With HSE06, we obtain for Rb$_{3}$CeU$_{2}$S$_{6}$ (#12) a calculated minimum direct energy gap of 0.80 eV.

Calculations on Ba4SnS5 (I4) with HSE06 yield a calculated minimum direct energy gap of 2.94 eV, a calculated E$_{g}$^SOC of 2.53 eV and a calculated minimum direct band gap with spin-orbit coupling of 2.94 eV.

Calculations on Ca$_{6}$Co$_{5}$O$_{15}$ (#5) with r²SCAN+U yield a calculated minimum direct energy gap of 1.46 eV.

With HSE06, we obtain for BaBeBr$_{4}$ (#52) a calculated minimum direct energy gap of 5.78 eV and a calculated E$_{g}$^SOC of 5.73 eV.

Calculations on FrBaAsSe$_{4}$ (#11) with r²SCAN+rVV10 yield a calculated minimum direct energy gap of 1.13 eV, a calculated E$_{g}$^SOC of 1.12 eV and a calculated minimum direct band gap with spin-orbit coupling of 1.12 eV.

With HSE06, we obtain for Rb3La2UTe6 (C2/m) a calculated minimum direct energy gap of 1.46 eV.

With HSE06, we obtain for LiAsF$_{6}$·3H$_{2}$O (#186) a calculated minimum direct energy gap of 6.27 eV and a calculated E$_{g}$^SOC of 6.26 eV.

Calculations on PbSbS$_{2}$Cl (#11) with HSE06 yield a calculated minimum direct energy gap of 2.17 eV, a calculated E$_{g}$^SOC of 1.92 eV and a calculated minimum direct band gap with spin-orbit coupling of 2.07 eV.

With HSE06, we obtain for FeBeSi (#43) a calculated minimum direct energy gap of 1.64 eV and a calculated E$_{g}$^SOC of 1.52 eV.

With HSE06, we obtain for KLiWBr$_{6}$ (#163) a calculated minimum direct energy gap of 1.25 eV.

With HSE06, we obtain for CsMnS$_{2}$ (#12) a calculated minimum direct energy gap of 1.42 eV.

With HSE06, we obtain for SrCu3Sn4O12 (Im-3) a calculated minimum direct energy gap of 3.08 eV and a calculated E$_{g}$^SOC of 3.08 eV.

Calculations on Li$_{2}$Mn$_{3}$I$_{8}$ (#166) with HSE06 yield a calculated minimum direct energy gap of 3.49 eV and a calculated E$_{g}$^SOC of 3.18 eV.

With HSE06, we obtain for RbNa$_{2}$VS$_{4}$ (#121) a calculated minimum direct energy gap of 2.41 eV and a calculated E$_{g}$^SOC of 2.40 eV.

With HSE06, we obtain for SrCl$_{2}$·2H$_{2}$O (#15) a calculated minimum direct energy gap of 6.69 eV and a calculated E$_{g}$^SOC of 6.68 eV.

Calculations on K$_{2}$BaBe$_{2}$F$_{8}$ (#166) with HSE06 yield a calculated minimum direct energy gap of 9.80 eV and a calculated E$_{g}$^SOC of 9.72 eV.

With HSE06, we obtain for AlTe2 (C2/m) a calculated minimum direct energy gap of 1.00 eV, a calculated E$_{g}$^SOC of 0.88 eV and a calculated minimum direct band gap with spin-orbit coupling of 0.98 eV.

With r2SCAN, we obtain for CeCrN2H (P4/mmm) a calculated minimum direct energy gap of 0.37 eV.

With HSE06, we obtain for MnGa$_{2}$Br$_{4}$Cl$_{4}$ (#12) a calculated minimum direct energy gap of 4.51 eV.

Calculations on K$_{2}$PmBiSe$_{4}$ (#10) with HSE06 (remark: 4f levels left out) yield a calculated minimum direct energy gap of 2.56 eV.

Calculations on Ca$_{3}$La$_{4}$O$_{9}$ (#146) with HSE06 yield a calculated minimum direct energy gap of 4.92 eV and a calculated E$_{g}$^SOC of 4.89 eV.

Calculations on Ba3In2PuO9 (P-3m1) with HSE06 yield a calculated minimum direct energy gap of 2.43 eV.

Calculations on HfSnBr$_{6}$ (#163) with HSE06 yield a calculated minimum direct energy gap of 3.48 eV, a calculated E$_{g}$^SOC of 3.34 eV and a calculated minimum direct band gap with spin-orbit coupling of 3.37 eV.

Calculations on Ag$_{2}$Al$_{2}$GeS$_{6}$ (#12) with HSE06 yield a calculated minimum direct energy gap of 2.35 eV and a calculated E$_{g}$^SOC of 2.11 eV.

With r2SCAN, we obtain for ScNpO4 (Cmmm) a calculated minimum direct energy gap of 1.02 eV and a calculated E$_{g}$^SOC of 0.89 eV.

With r2SCAN, we obtain for KHg2PdF8 (P-1) a calculated minimum direct energy gap of 1.70 eV and a calculated E$_{g}$^SOC of 1.61 eV.

With HSE06, we obtain for AgPF6 (Fm-3m) a calculated minimum direct energy gap of 5.47 eV, a calculated E$_{g}$^SOC of 5.36 eV and a calculated minimum direct band gap with spin-orbit coupling of 5.36 eV.

With HSE06, we obtain for ScSb$_{3}$Te$_{6}$ (#166) a calculated minimum direct energy gap of 1.10 eV, a calculated E$_{g}$^SOC of 0.86 eV and a calculated minimum direct band gap with spin-orbit coupling of 0.94 eV.

Calculations on C$_{9}$H$_{10}$N$_{4}$S$_{2}$ (#2) with HSE06 yield a calculated minimum direct energy gap of 4.24 eV and a calculated E$_{g}$^SOC of 4.21 eV.

With HSE06, we obtain for YMgGaS4 (Imma) a calculated minimum direct energy gap of 1.39 eV and a calculated E$_{g}$^SOC of 1.37 eV.

Calculations on K3SrNi2F9 (P-3m1) with r²SCAN+U yield a calculated minimum direct energy gap of 5.45 eV.

When ZnTe (F-43m) is measured, the band gap is 2.39 eV (2 K) and the band gap is 2.25 eV (zinc blende). With HSE06, we obtain for ZnTe (F-43m) a calculated minimum direct energy gap of 2.32 eV, a calculated E$_{g}$^SOC of 2.01 eV and a calculated minimum direct band gap with spin-orbit coupling of 2.01 eV.